Computed values

PBE run on ordered Mg0.25Cd0.25Zn0.5O in P3m1, (0001)-plane biaxial strain: -1% finished: unit-cell parameter a = 3.320 Å, c = 11.11 Å, ρ_calc = 5.192 g/cm^3, mean distance to the closest neighbouring atom = 2.010 Å, distance from magnesium to the closest atom in its first coordination shell = 1.987 Å, longest Mg bond length in the first coordination shell = 2.006 Å
PBE+D3(BJ) run on Bi6Te5Se in P3m1, (0001)-plane biaxial strain: -2% finished: unit-cell parameter a = 4.300 Å, c = 24.19 Å, ρ_calc = 8.446 g/cm^3, mean distance to the closest neighbouring atom = 3.066 Å, distance from bismuth to the closest atom in its first coordination shell = 3.033 Å, longest Bi bond length in the first coordination shell = 3.231 Å
PBEsol run on LiAgH2O2 in Pma2 finished: unit-cell parameter a = 5.700 Å, unit-cell edge length b = 6.697 Å, c = 2.906 Å, ρ_calc = 4.455 g/cm^3, mean distance to the closest neighbouring atom = 1.338 Å, distance from lithium to the closest atom in its first coordination shell = 1.949 Å
PBEsol run on MgZnSeTe in Pmm2, +1.5% biaxial strain in the (001) plane finished: unit-cell parameter a = 4.273 Å, unit-cell edge length b = 4.340 Å, c = 5.934 Å, ρ_calc = 4.470 g/cm^3, mean distance to the closest neighbouring atom = 2.556 Å, distance from selenium to the closest atom in its first coordination shell = 2.511 Å
PBE run on Lu2Ni3Si5 in Ibam, uniaxially strained by +1% along [010] finished: unit-cell parameter a = 9.522 Å, unit-cell edge length b = 11.06 Å, c = 5.599 Å, ρ_calc = 7.506 g/cm^3, mean distance to the closest neighbouring atom = 2.388 Å, distance from silicon to the closest atom in its first coordination shell = 2.239 Å [lab value: Lu2Ni3Si5 (Ibam): a = 9.604, b = 11.014, c = 5.512 Å (powder, X-ray diffraction, on the paper's own axes)]
PBEsol run on NaCuB2Te4 in I422, under an applied pressure of 4 GPa finished: unit-cell parameter a = 7.326 Å, c = 5.887 Å, ρ_calc = 6.502 g/cm^3, mean distance to the closest neighbouring atom = 2.433 Å, distance from tellurium to the closest atom in its first coordination shell = 2.263 Å, longest Te bond length in the first coordination shell = 2.263 Å
PBE run on wurtzite indium arsenide finished: unit-cell parameter a = 4.368 Å, c = 7.176 Å, ρ_calc = 5.314 g/cm^3, mean distance to the closest neighbouring atom = 2.678 Å, distance from arsenic to the closest atom in its first coordination shell = 2.678 Å, longest As bond length in the first coordination shell = 2.687 Å [lab value: a = 4.274 Å (wurtzite); InAs (zincblende, F-43m): density 5.67 g/cm³ (300 K)]
rVV10 run on germanium monosulfide in Fm-3m finished: unit-cell parameter a = 5.508 Å, ρ_calc = 4.162 g/cm^3, mean distance to the closest neighbouring atom = 2.754 Å, d_min(Ge–any atom) = 2.754 Å [lab value: GeS (amorphous): density 3.31 g/cm³ (red-brown form, specific gravity)]
PBEsol run on HfTi2Ni2Si3 in Pm, (001)-plane biaxial strain: +3% finished: unit-cell parameter a = 4.748 Å, unit-cell edge length b = 3.788 Å, c = 6.427 Å, ρ_calc = 6.898 g/cm^3, mean distance to the closest neighbouring atom = 2.377 Å, distance from silicon to the closest atom in its first coordination shell = 2.272 Å
PBEsol run on SnSi2O6 in C2, (001)-plane biaxial strain: -0.8% finished: unit-cell parameter a = 9.125 Å, unit-cell edge length b = 4.831 Å, c = 5.705 Å, ρ_calc = 3.577 g/cm^3, mean distance to the closest neighbouring atom = 1.662 Å, distance from silicon to the closest atom in its first coordination shell = 1.623 Å
LDA run on BeAl in P-6m2, under an applied pressure of 8 GPa finished: unit-cell parameter a = 2.615 Å, c = 3.858 Å, ρ_calc = 2.616 g/cm^3, mean distance to the closest neighbouring atom = 2.450 Å
PBE+D3(BJ) run on 3R-MoSSe, (0001)-plane biaxial strain: -2% finished: unit-cell parameter a = 3.152 Å, c = 18.62 Å, ρ_calc = 6.436 g/cm^3, mean distance to the closest neighbouring atom = 2.431 Å, distance from molybdenum to the closest atom in its first coordination shell = 2.389 Å, longest Mo bond length in the first coordination shell = 2.514 Å
PBE+D3(BJ) run on orthorhombic silicon disulfide finished: unit-cell parameter a = 5.391 Å, unit-cell edge length b = 9.544 Å, c = 5.520 Å, ρ_calc = 2.156 g/cm^3, mean distance to the closest neighbouring atom = 2.140 Å, distance from silicon to the closest atom in its first coordination shell = 2.140 Å [lab value: a = 5.564 Å (structure determination, on the paper's own axes), density 2.04 g/cm³ (orthorhombic)]
PBEsol run on TaTi2PdSi4 in Pmmm finished: unit-cell parameter a = 3.663 Å, unit-cell edge length b = 4.363 Å, c = 7.221 Å, ρ_calc = 7.130 g/cm^3, mean distance to the closest neighbouring atom = 2.555 Å
PBE+D3(BJ) run on ordered Ta1.5Nb1.5Br8 in Cm, (001)-plane biaxial strain: -0.5% finished: unit-cell parameter a = 12.14 Å, unit-cell edge length b = 7.009 Å, c = 13.54 Å, ρ_calc = 6.342 g/cm^3, mean distance to the closest neighbouring atom = 2.613 Å, distance from niobium to the closest atom in its first coordination shell = 2.566 Å
PBEsol run on vanadium disulfide, nanosheet finished: unit-cell parameter a = 3.127 Å, mean distance to the closest neighbouring atom = 2.331 Å, thickness d from the bottommost to the topmost atom = 2.949 Å